DFT results

- Ca2PdGa12 in P4/mmm, No. 123: r2SCAN meta-GGA average volume per atom 19.3 A^3/atom
- Al2SbO6 in P42/mnm, No. 136: r2SCAN meta-GGA interband imaginary permittivity ε″ at 0.5 eV 7.3, interband imaginary permittivity ε″ at 0.75 eV 1.8, interband imaginary permittivity ε″ at 1 eV 0.91, interband imaginary permittivity ε″ at 1.25 eV 1.2, interband imaginary permittivity ε″ at 1.5 eV 1.8, interband imaginary permittivity ε″ at 2 eV 1.4
- Hf2Cd in I4/mmm: r2SCAN meta-GGA number of electrons per f.u. not assigned to any atom 0.19
- C4H3NO4S4 in P21/c, No. 14: r2SCAN+rVV10 valence-band separation Ev1 − Ev2 0.00 eV
- marcasite-type ruthenium ditelluride in Pnnm, No. 58: r2SCAN meta-GGA ⟨V_Bader⟩(Ru) 17.7 Å³, ⟨V_Bader⟩(Te) 25.8 Å³
- LaMg4Sn2 in P42/mnm: r2SCAN meta-GGA number of electrons in occupied 5p states per Sn atom 4.0, centroid of the occupied Sn 5p PDOS (EF = 0) -2.61 eV
- CaInSb in I4/mmm, No. 139: r2SCAN+rVV10 interband imaginary permittivity ε″ at 0.5 eV 25, interband imaginary permittivity ε″ at 0.75 eV 18, interband imaginary permittivity ε″ at 1 eV 40, interband imaginary permittivity ε″ at 1.25 eV 26, interband imaginary permittivity ε″ at 1.5 eV 31, interband imaginary permittivity ε″ at 2 eV 23
- NaOH·H2O in Pbca, No. 61: r2SCAN+rVV10 number of electrons in occupied 2p states per O atom 5.1, occupied O 2p band center relative to the valence band maximum -2.16 eV, number of electrons in occupied 1s states per H atom 0.4, occupied H 1s band center relative to the valence band maximum -5.67 eV
- silicon(IV) oxide (SiO2) in I-43m, No. 217: r2SCAN meta-GGA enthalpy of formation -3.01 eV atom⁻¹ [lab value: SiO2 (P3221): formation enthalpy -910.6 kJ/mol (298.15 K, CODATA key value)]
- CaInP in Pnma: r2SCAN+rVV10 unsigned quadrupole coupling constant (QCC) of In 191 MHz, max. NQR freq. (In) 30.8 MHz, EFG tensor eigenvalue Vzz for P -4.95 ×10²¹ V/m², P-site field-gradient asymmetry parameter 0.74
- strontium zinc oxysulfide (SrZnOS) in Pbca, No. 61: r2SCAN meta-GGA unsigned quadrupole coupling constant (QCC) of Zn 17.5 MHz, max. NQR freq. (Zn) 5.11 MHz, EFG tensor eigenvalue Vzz for O 6.60 ×10²¹ V/m², O-site field-gradient asymmetry parameter 0.63, unsigned quadrupole coupling constant (QCC) of O 4.09 MHz, max. NQR freq. (O) 1.15 MHz
- SrB2Se4 in P21/c: r2SCAN meta-GGA bandgap pressure coefficient αP -43.4 meV/GPa, computed band-gap deformation potential dE_g/d ln V 1.72 eV, computed slope of the minimum direct gap vs. ln(V/V0) 1.72 eV, bulk modulus B 39.6 GPa